{"compound": "rhombohedral SrCdAsH", "space_group": "R-3m", "method": "r²SCANh", "calculated band gap [eV]": 1.79}
{"compound": "trigonal Cr2V3Se6", "space_group": "P-31m", "method": "r²SCAN", "formation energy [eV/atom]": -0.93}
{"compound": "tetragonal Ti2V7Fe", "space_group": "P4/mmm", "method": "r²SCAN", "volume [Å³/atom]": 13.8}
{"compound": "CsPdSn", "space_group": "I-42m", "method": "r²SCAN", "formation energy [eV/atom]": -0.27}
{"compound": "orthorhombic Cs2PdBr2Cl3", "space_group": "Immm", "method": "HSEsol", "calculated least direct gap [eV]": 0.71, "density [g/cm³]": 3.82, "energy above competing phases [meV/atom]": 14}
{"compound": "orthorhombic CNCl3", "space_group": "Cmc21", "method": "r²SCAN+D4", "density [g/cm³]": 1.90, "energy above competing phases [meV/atom]": 260}
{"compound": "tetragonal MnAl2Te4", "space_group": "P-42m", "method": "HSE", "narrowing of the HSE06 gap on aligning the spins [eV]": 0.31, "HSE06 gap with parallel spins [eV]": 1.56}
{"compound": "rhombohedral NiTcO3", "space_group": "R3c", "method": "r²SCAN+rVV10", "largest atomic moment [μB]": 1.56, "magnetisation [T]": 0.00, "lead of parallel spins over the best other order [meV per magnetic atom]": -138}
{"compound": "orthorhombic Ni3MoO4(TeO3)2", "space_group": "P212121", "method": "r²SCAN+U", "formation energy [eV/atom]": -1.43}
{"compound": "hexagonal TaAl2", "space_group": "P6/mmm", "method": "r²SCAN", "shear modulus [GPa]": 46, "Young's modulus [GPa]": 126}
{"compound": "Li4RuOsO7", "space_group": "P1", "method": "r²SCAN", "density [g/cm³]": 5.53, "cohesive energy [eV/atom]": 4.79}
{"compound": "rhombohedral Au3Hg", "space_group": "R-3m", "method": "r²SCAN+rVV10", "density [g/cm³]": 18.06, "energy above competing phases [meV/atom]": 62, "cohesive energy [eV/atom]": 2.99, "states at Fermi level [per eV per atom]": 0.26}
{"compound": "orthorhombic Ba2Ge", "space_group": "Pnma", "method": "r²SCAN+rVV10", "net magnetic moment [μB/atom]": 0.00}
{"compound": "orthorhombic Br", "space_group": "Cmcm", "experiment": "Br (Cmce): volume = 32.25 Å³/atom (80 K, diffraction)", "method": "r²SCAN+D3", "volume [Å³/atom]": 31.9}
{"compound": "Bi3SbI2Br2", "space_group": "Cm", "method": "r²SCAN+rVV10", "density [g/cm³]": 6.67, "energy above competing phases [meV/atom]": 18, "cohesive energy [eV/atom]": 2.47}
{"compound": "triclinic VNICl3", "space_group": "P-1", "method": "HSE", "calculated band gap [eV]": 2.39}